DFT results

At the PBE+D3(BJ) level, Al4TeSe2S (P3) (+2% biaxial strain in the (0001) plane) shows an electron effective mass m* of 0.45 m_0.
At the DFT (PBEsol) level, AuAlTe2 (P3m1) shows a ρ of 6.583 g cm⁻³, a mean nearest-neighbor separation of 2.645 angstrom, a cell length a of 4.426 angstrom, a lattice parameter c of 7.125 angstrom and an average Au-site bond length (4 nearest neighbors) of 2.683 angstrom.
According to DFT (PBE), a sheet of TiS2 has a cell length a of 3.413 angstrom, a mean nearest-neighbor separation of 2.431 angstrom and a thickness between the outermost atoms of 2.846 angstrom.
At the r²SCAN+rVV10 level, AsSbSTe2 (R3m) (at 4 GPa) shows a cell volume per atom of 25.4 Å^3/atom.
At the r²SCAN+rVV10 level, Cd5Hg3Te8 (Pm) shows a calculated bandgap of 0.53 eV.
Experimentally, Nb (cubic, Im-3m) has a density of 8.57 g/cm³ (298 K). According to DFT (PBE), hcp Nb (P63/mmc) has a ρ of 8.297 g cm⁻³, a mean nearest-neighbor separation of 2.866 angstrom, a cell length a of 2.866 angstrom, a lattice parameter c of 5.227 angstrom and an average Nb-site bond length (12 nearest neighbors) of 2.980 angstrom.
According to HSE06@PBE, MgZnSeTe (P3m1) has a calculated bandgap of 2.54 eV.
At the r2SCAN meta-GGA level, Pb2ZrTiO6 (P4/mmm) (remark: doubtful) shows an electron effective mass m* of 0.82 m_0.
According to PBEsol0, SnSSe (C2/m) (+1% uniaxial strain along [010]) has a calculated minimum direct energy gap of 2.152 eV.
At the DFT (PBEsol) level, La3TiAl2O9 (P4/mmm) (remark: doubtful: it includes the strain energy of another functional's geometry) shows a formation energy of -3.38 eV atom⁻¹.
In experiments on unstrained LaZn5 (P6/mmm), the volume is 18.36 Å³/atom (296 K, diffraction). At the SevenNet-0 (machine-learned potential) level, LaZn5 (P6/mmm) (-2.4% biaxial strain in the (0001) plane) shows a cell volume per atom of 18.1 Å^3/atom.
Experimentally, unstrained ZnO (wurtzite, P63mc) has a band gap of 3.4 eV (300 K). At the HSE06@PBE level, zincite (ZnO) (+0.5% uniaxial strain along [0001]) shows a calculated bandgap of 2.43 eV.
At the PET-MAD-S 1.6 (machine-learned potential) level, a 2D form of MoTe2 (+1.5% biaxial strain in its plane) shows an elastic strain energy of 5.039 meV atom⁻¹ and an avg. in-plane σ2D (tension > 0) of 1.410 N/m.
At the SCAN level, Zr2TiPtSi4 (Pm) (+1% biaxial strain in the (100) plane) shows a mean density of states in a window of roughly ±0.2 eV centred on EF of 0.439 states/eV per atom.
According to PBE+D3(BJ), W2V2Se7Te (P3m1) has a formation energy of -0.55 eV atom⁻¹.
According to DFT (PBEsol), chalcopyrite CdGeP2 (I-42d) has an electron effective mass m* of 0.07 m_0.
Measurements on Pd (Fm-3m) find a volume of 14.71 Å³/atom (diffraction). According to DFT (PBE), Pd (Fm-3m) has a cell volume per atom of 15.3 Å^3/atom.
According to vdW-DF, PbHgSeTe (R3m) has a cell volume per atom of 33.0 Å^3/atom.
According to PET-OMAD-S (machine-learned potential), Ta3V (P2/m) (-0.8% biaxial strain in the (001) plane) has a cell volume per atom of 16.6 Å^3/atom.
According to DFT (PBEsol), HfTiMo2Si4 (Pm) (remark: doubtful) has a mean density of states in a window of roughly ±0.2 eV centred on EF of 0.340 states/eV per atom.
At the DFT-LDA level, PtCo3GeS2 (R-3m) (on the lattice of PtCo3SnS2) shows a mean density of states in a window of roughly ±0.2 eV centred on EF of 1.108 states/eV per atom, a spin polarisation in the vicinity of the Fermi level of -23.20 % and a largest local spin magnetic moment μ_spin of 0.789 Bohr magnetons.
According to DFT (PBEsol), MgCoO2 (R-3m) (at 6 GPa) has a calculated bandgap of 0.00 eV.
At the MACE-MPA-0 (machine-learned potential) level, Pb3STe2 (I4/mmm) shows a bulk modulus K of 38 GPa.
Experimentally, unstrained AlAs (zinc blende, F-43m) has a highest zone-centre phonon of 363 cm⁻¹ (Raman). According to PET-OMat-S (machine-learned potential), zinc-blende AlAs (F-43m) (-3% biaxial strain in the (001) plane, other dimensions held) (remark: without LO-TO splitting) has a highest phonon wavenumber at q = 0 (without LO–TO splitting) of 375 cm^-1.